How well do first-principles methods describe COSCl2 (P21/c)?

### Volume
| source | value | notes |
|---|---|---|
| HSE06+D3(BJ) | 22 Å³/atom | calculated |
| rVV10 | 20.94 Å³/atom | calculated |
| r²SCAN+D3(BJ) | 21.36 Å³/atom | calculated |
| r²SCAN+rVV10 | 20.81 Å³/atom | calculated |
| vdW-DF2 | 21.84 Å³/atom | calculated |
| r²SCAN+D4 | 21.54 Å³/atom | calculated |
| lab | 22.16 Å³/atom | 130 K, diffraction |